DFT results

indium(II) telluride (Immm, No. 71) / PBEsol / bulk modulus B0: 50 GPa; vs measured: InTe (I4/mcm): bulk modulus 28.7 GPa (high-pressure diffraction)